Simulation summary

rhombohedral bismuth iron aluminum oxide (Bi2FeAlO6) (R3) was studied in DFT-PBEsol, where its shear modulus (Hill average) equals 55.40 GPa, its Young's modulus (Hill average) equals 145.0 GPa, its elastic constant C11 equals 255.7 GPa, its elastic constant C12 equals 131.7 GPa, its elastic constant C13 equals 59.03 GPa and its elastic constant C33 equals 173.8 GPa.

Within r²SCAN+rVV10, an isolated sheet of ordered In0.5Ga0.5Te (remark: doubtful) is found to have an ionization energy of 5.62 eV.

trigonal gallium aluminum nitride (GaAl2N3) (P3m1) (+2% axial strain in the [0001] direction) was studied in PBE+D3, where its calculated band gap equals 2.79 eV. As measured, GaAl2N3 (alloy, P63mc) has a band gap of 4.87 eV (film, optical transmittance and reflectance).

Cd2Hg3Se2Te3 (Imm2) (-1.5% biaxial strain in the (001) plane) was studied in PET-OMat-S (machine-learned potential), where its energy relative to the unstrained cell equals 1.849 meV/atom and its mean in-plane stress, positive in tension equals -0.586 GPa.

Within DFT-PBEsol, trigonal sodium germanide (NaGe2) (P-3m1) (remark: without LO-TO splitting) is found to have a top optical phonon of 245 cm-1.

Within DFT (r2SCAN), WPt6Al6 (Cm) is found to have a density of states within about 0.4 eV of the Fermi level of 0.369 states/eV per atom.

hexagonal barium beryllium oxide (BaBe3O4) (P-62c) was studied in DFT-PBE, where its energy of formation equals -2.71 eV/atom.

monoclinic TiSiO4 (P2) was studied in PBEsol0, where its calculated smallest direct gap equals 6.279 eV.

thortveitite (Sc2Si2O7) (C2/m) ((001) plane strained biaxially by -1%) was studied in DFT-PBEsol, where its lattice constant a equals 6.421 Å, its lattice constant b equals 8.417 Å, its lattice constant c equals 4.744 Å, its density equals 3.421 g/cm³, its mean distance to the nearest neighbour equals 1.712 Å and its shortest distance from Si to its first shell of neighbours equals 1.615 Å. As measured, Sc2Si2O7 (C2/m) has a = 6.503, b = 8.498, c = 4.682 Å (structure refinement, on the paper's own axes). As measured, unstrained Sc2Si2O7 (thortveitite, C2/m) has a density of 3.3 g/cm³.

monoclinic indium gallium aluminum phosphide (InGa4AlP6) (Cm) ((100) plane strained biaxially by +1.5%) was studied in DFT-PBEsol, where its hole mass (harmonic mean over directions) equals 0.259 m_e, its energy relative to the unstrained cell equals 4.686 meV/atom and its mean in-plane stress, positive in tension equals 2.443 GPa.

monoclinic ordered AlP0.625As0.375 (Pm) was studied in PBE+D3(BJ), where its calculated smallest direct gap equals 1.760 eV.

Within HSE06@PBE, Mg5ZnO6 (P31m) (+1% biaxial strain in the (10-10) plane) is found to have a calculated smallest direct gap of 4.702 eV.